BiAlCl6 (P21/c): theory against experiment

Volume. Calculations give 28.4 Å³/atom with r²SCAN+rVV10. Measurements give 29.79 Å³/atom (diffraction).